Computed values

[first-order quasi-harmonic phonons in HSE06 (with r²SCAN's k-mesh correction)] CaPt3O6 [Cmmm]: mean atomic volume at 300 K from the HSE06 hybrid functional with lattice vibrations included = 11.80 Å3/atom, absolute ratio of negative- to positive-Grüneisen mode contributions to thermal expansion at 300 K (HSE06) = 2 %, coefficient of thermal expansion α_a at 300 K calculated with the HSE06 hybrid functional = 5.1 ×10⁻⁶ K⁻¹, HSE06 linear thermal expansivity parallel to b at T = 300 K = 5.2 ×10⁻⁶ K⁻¹, coefficient of linear thermal expansion α_c along c at 300 K calculated with the HSE06 hybrid functional = 3.9 ×10⁻⁶ K⁻¹, lowest eigenvalue of the HSE06 thermal expansion tensor α_ij at T = 300 K = 3.9 ×10⁻⁶ K⁻¹
[hybrid HSE06, at 300 K with vibrations] β-MnS [F-43m]: mean atomic volume at 300 K from the HSE06 hybrid functional with lattice vibrations included = 22.26 Å3/atom; vs measured: volume 21.95 Å³/atom (diffraction)
[first-order quasi-harmonic phonons in HSE06 (with r²SCAN's k-mesh correction)] zircon-type YAsO4: mean atomic volume at 300 K from the HSE06 hybrid functional with lattice vibrations included = 13.19 Å3/atom, absolute ratio of negative- to positive-Grüneisen mode contributions to thermal expansion at 300 K (HSE06) = 13 %; vs measured: volume 12.40 Å³/atom (diffraction)
[first-order quasi-harmonic phonons in HSE06 (with r²SCAN's k-mesh correction)] hexagonal LaCoTeO6 [#182]: mean atomic volume at 300 K from the HSE06 hybrid functional with lattice vibrations included = 12.90 Å3/atom, absolute ratio of negative- to positive-Grüneisen mode contributions to thermal expansion at 300 K (HSE06) = 3 %
[first-order quasi-harmonic phonons in HSE06 (with r²SCAN's k-mesh correction)] tetragonal NbBO4 [#141]: mean atomic volume at 300 K from the HSE06 hybrid functional with lattice vibrations included = 8.85 Å3/atom, absolute ratio of negative- to positive-Grüneisen mode contributions to thermal expansion at 300 K (HSE06) = 2 %, coefficient of thermal expansion α_a at 300 K calculated with the HSE06 hybrid functional = 3.6 ×10⁻⁶ K⁻¹, HSE06 linear thermal expansivity parallel to b at T = 300 K = 3.6 ×10⁻⁶ K⁻¹, coefficient of linear thermal expansion α_c along c at 300 K calculated with the HSE06 hybrid functional = 2.5 ×10⁻⁶ K⁻¹, lowest eigenvalue of the HSE06 thermal expansion tensor α_ij at T = 300 K = 2.5 ×10⁻⁶ K⁻¹; vs measured: volume 8.81 Å³/atom (diffraction)
[first-order quasi-harmonic phonons in HSE06 (with r²SCAN's k-mesh correction)] TiNiB [Cmcm]: mean atomic volume at 300 K from the HSE06 hybrid functional with lattice vibrations included = 10.43 Å3/atom, absolute ratio of negative- to positive-Grüneisen mode contributions to thermal expansion at 300 K (HSE06) = 0.00 %
[first-order quasi-harmonic phonons in HSE06 (with r²SCAN's k-mesh correction)] tetragonal CuCdBeAlTe4 [#82]: mean atomic volume at 300 K from the HSE06 hybrid functional with lattice vibrations included = 28.13 Å3/atom, absolute ratio of negative- to positive-Grüneisen mode contributions to thermal expansion at 300 K (HSE06) = 6 %
[first-order quasi-harmonic phonons in HSE06 (with r²SCAN's k-mesh correction)] tetragonal La3Si6N11 [#100]: mean atomic volume at 300 K from the HSE06 hybrid functional with lattice vibrations included = 12.64 Å3/atom, absolute ratio of negative- to positive-Grüneisen mode contributions to thermal expansion at 300 K (HSE06) = 4 %; vs measured: volume 12.59 Å³/atom (293 K, diffraction)
[first-order quasi-harmonic phonons in HSE06 (with r²SCAN's k-mesh correction)] Mg4P6N12S [I-43m]: mean atomic volume at 300 K from the HSE06 hybrid functional with lattice vibrations included = 12.44 Å3/atom, absolute ratio of negative- to positive-Grüneisen mode contributions to thermal expansion at 300 K (HSE06) = 12 %; vs measured: volume 12.37 Å³/atom (diffraction)
[first-order quasi-harmonic phonons in HSE06 (with r²SCAN's k-mesh correction)] GaGePN4 [R3]: mean atomic volume at 300 K from the HSE06 hybrid functional with lattice vibrations included = 11.51 Å3/atom, absolute ratio of negative- to positive-Grüneisen mode contributions to thermal expansion at 300 K (HSE06) = 9 %, coefficient of thermal expansion α_a at 300 K calculated with the HSE06 hybrid functional = 1.4 ×10⁻⁶ K⁻¹, HSE06 linear thermal expansivity parallel to b at T = 300 K = 1.4 ×10⁻⁶ K⁻¹, coefficient of linear thermal expansion α_c along c at 300 K calculated with the HSE06 hybrid functional = 2.1 ×10⁻⁶ K⁻¹, lowest eigenvalue of the HSE06 thermal expansion tensor α_ij at T = 300 K = 1.4 ×10⁻⁶ K⁻¹
[first-order quasi-harmonic phonons in HSE06 (with r²SCAN's k-mesh correction)] ZnF2 [Pbcn]: mean atomic volume at 300 K from the HSE06 hybrid functional with lattice vibrations included = 11.75 Å3/atom, absolute ratio of negative- to positive-Grüneisen mode contributions to thermal expansion at 300 K (HSE06) = 2 %, coefficient of thermal expansion α_a at 300 K calculated with the HSE06 hybrid functional = 15.5 ×10⁻⁶ K⁻¹, HSE06 linear thermal expansivity parallel to b at T = 300 K = 11.9 ×10⁻⁶ K⁻¹, coefficient of linear thermal expansion α_c along c at 300 K calculated with the HSE06 hybrid functional = 7.5 ×10⁻⁶ K⁻¹, lowest eigenvalue of the HSE06 thermal expansion tensor α_ij at T = 300 K = 7.5 ×10⁻⁶ K⁻¹; vs measured: ZnF2 (P42/mnm): volume 11.56 Å³/atom (293 K, diffraction); ZnF2 (rutile, P42/mnm): linear thermal expansion coefficient 8.7 10⁻⁶/K (in the basal plane, 298 K), linear thermal expansion coefficient 11.5 10⁻⁶/K (single crystal, along c, 298 K, strain gage)
[first-order quasi-harmonic phonons in HSE06 (with r²SCAN's k-mesh correction)] BaY4Ge3Si2O17 [P-1]: mean atomic volume at 300 K from the HSE06 hybrid functional with lattice vibrations included = 14.07 Å3/atom, absolute ratio of negative- to positive-Grüneisen mode contributions to thermal expansion at 300 K (HSE06) = 11 %
[first-order quasi-harmonic phonons in HSE06 (with r²SCAN's k-mesh correction)] trigonal Al2Ta6O11 [#164]: mean atomic volume at 300 K from the HSE06 hybrid functional with lattice vibrations included = 11.71 Å3/atom, absolute ratio of negative- to positive-Grüneisen mode contributions to thermal expansion at 300 K (HSE06) = 2 %
[first-order quasi-harmonic phonons in HSE06 (with r²SCAN's k-mesh correction)] rhombohedral ZnP2N4 [#148]: mean atomic volume at 300 K from the HSE06 hybrid functional with lattice vibrations included = 10.65 Å3/atom, absolute ratio of negative- to positive-Grüneisen mode contributions to thermal expansion at 300 K (HSE06) = 1 %
[first-order quasi-harmonic phonons in HSE06 (with r²SCAN's k-mesh correction)] orthorhombic ZnSiN2: mean atomic volume at 300 K from the HSE06 hybrid functional with lattice vibrations included = 10.39 Å3/atom, absolute ratio of negative- to positive-Grüneisen mode contributions to thermal expansion at 300 K (HSE06) = 0.00 %
[first-order quasi-harmonic phonons in HSE06 (with r²SCAN's k-mesh correction)] hexagonal Mg4P6N12Te [#186]: mean atomic volume at 300 K from the HSE06 hybrid functional with lattice vibrations included = 14.23 Å3/atom, absolute ratio of negative- to positive-Grüneisen mode contributions to thermal expansion at 300 K (HSE06) = 38 %
[first-order quasi-harmonic phonons in HSE06 (with r²SCAN's k-mesh correction)] rhombohedral TiNb3O6 [#148]: mean atomic volume at 300 K from the HSE06 hybrid functional with lattice vibrations included = 13.03 Å3/atom, absolute ratio of negative- to positive-Grüneisen mode contributions to thermal expansion at 300 K (HSE06) = 1 %
[first-order quasi-harmonic phonons in HSE06 (with r²SCAN's k-mesh correction)] orthorhombic AlSbO4 [#65]: mean atomic volume at 300 K from the HSE06 hybrid functional with lattice vibrations included = 10.24 Å3/atom, absolute ratio of negative- to positive-Grüneisen mode contributions to thermal expansion at 300 K (HSE06) = 2 %
[first-order quasi-harmonic phonons in HSE06 (with r²SCAN's k-mesh correction)] monoclinic PrBO3 [#15]: mean atomic volume at 300 K from the HSE06 hybrid functional with lattice vibrations included = 12.36 Å3/atom, absolute ratio of negative- to positive-Grüneisen mode contributions to thermal expansion at 300 K (HSE06) = 0.00 %
[first-order quasi-harmonic phonons in HSE06 (with r²SCAN's k-mesh correction)] ZnRh2O4 spinel: mean atomic volume at 300 K from the HSE06 hybrid functional with lattice vibrations included = 11.05 Å3/atom, absolute ratio of negative- to positive-Grüneisen mode contributions to thermal expansion at 300 K (HSE06) = 3 %; vs measured: volume 11.12 Å³/atom (diffraction)
[first-order quasi-harmonic phonons in HSE06 (with r²SCAN's k-mesh correction)] monoclinic Sc2Si2O7 [#14]: mean atomic volume at 300 K from the HSE06 hybrid functional with lattice vibrations included = 11.48 Å3/atom, absolute ratio of negative- to positive-Grüneisen mode contributions to thermal expansion at 300 K (HSE06) = 14 %; vs measured: Sc2Si2O7 (C2/m): volume 11.47 Å³/atom (diffraction)
[first-order quasi-harmonic phonons in HSE06 (with r²SCAN's k-mesh correction)] cubic Ga4Si3P4N12 [#218]: mean atomic volume at 300 K from the HSE06 hybrid functional with lattice vibrations included = 12.16 Å3/atom, absolute ratio of negative- to positive-Grüneisen mode contributions to thermal expansion at 300 K (HSE06) = 8 %, coefficient of thermal expansion α_a at 300 K calculated with the HSE06 hybrid functional = 2.1 ×10⁻⁶ K⁻¹, HSE06 linear thermal expansivity parallel to b at T = 300 K = 2.1 ×10⁻⁶ K⁻¹, coefficient of linear thermal expansion α_c along c at 300 K calculated with the HSE06 hybrid functional = 2.1 ×10⁻⁶ K⁻¹, lowest eigenvalue of the HSE06 thermal expansion tensor α_ij at T = 300 K = 2.1 ×10⁻⁶ K⁻¹
[first-order quasi-harmonic phonons in HSE06 (with r²SCAN's k-mesh correction)] YNbO4 [I41/amd]: mean atomic volume at 300 K from the HSE06 hybrid functional with lattice vibrations included = 14.62 Å3/atom, absolute ratio of negative- to positive-Grüneisen mode contributions to thermal expansion at 300 K (HSE06) = 27 %; vs measured: YNbO4 (C2/c): volume 12.36 Å³/atom (diffraction)
[first-order quasi-harmonic phonons in HSE06 (with r²SCAN's k-mesh correction)] orthorhombic Sr4Dy2NiAl2O11 [#71]: mean atomic volume at 300 K from the HSE06 hybrid functional with lattice vibrations included = 12.64 Å3/atom, absolute ratio of negative- to positive-Grüneisen mode contributions to thermal expansion at 300 K (HSE06) = 0.00 %